- LaYS2 (P4/mmm): r2SCAN unit cell dimension a 4.050 Å, c-axis lattice parameter 5.716 Å, mass per unit volume 5.170 g/cm3, mean NN distance 2.858 Å
- rock-salt AgI: r2SCAN+D3(BJ) ⟨ε∞⟩ 6.601, zero-frequency electronic refractive index (directional average) 2.569, ne − no 0.000 [lab value: AgI (iodyrite, P63mc): size of the birefringence = 0.01 (single crystal, at 589 nm); AgI (phase not stated): refractive index = 2.218 (at 589 nm, 298 K); AgI (zincblende, F-43m): electronic permittivity = 4.9]
- Ag2CdS2Se2Sn (No. 42): PBEsol lowest zone-centre optic mode frequency (negative when imaginary) 28.80 1/cm
- S5SeSn2V (No. 156): PBEsol (remark: doubtful: it includes the strain energy of another functional's geometry) ΔHf -0.48 eV/atom
- In4Ni (No. 221): PBEsol density of states N(E) averaged over approximately EF ± 0.2 eV 0.535 states/eV per atom, polycrystalline shear modulus in the Voigt-Reuss-Hill approximation 19.61 GPa, E_Hill 53.08 GPa, single-crystal elastic constant C11 121.1 GPa, single-crystal elastic constant C12 30.01 GPa, single-crystal elastic constant C44 10.24 GPa
- AgInZr6 (No. 200): r2SCAN+SOC atomic volume 21.8 Å³/atom
- NbPt2Ni (I-4m2): PET-OMat-S (machine-learned potential) B0 231 GPa
- rhombohedral Sb, -0.5% biaxial strain parallel to (11-20): SevenNet-l3i5 (machine-learned potential) atomic volume 31.9 Å³/atom [lab value: unstrained Sb (R-3m): volume = 30.14 Å³/atom (diffraction)]
- BaSrPd2P2 (P-3m1): PET-OMat-S (machine-learned potential) polycrystalline shear modulus in the Voigt-Reuss-Hill approximation 26.31 GPa, E_Hill 69.95 GPa, single-crystal elastic constant C11 121.8 GPa, single-crystal elastic constant C12 79.40 GPa, single-crystal elastic constant C13 33.93 GPa, single-crystal elastic constant C33 96.28 GPa
- ScZrTaO6 (P42nm): r2SCAN lowest zone-centre optic mode frequency (negative when imaginary) 64.96 1/cm
- CdCu2STe3Ti (No. 8): PBEsol B0 60 GPa
- Se2Te (No. 12): rev-vdW-DF2 atomic volume 32.0 Å³/atom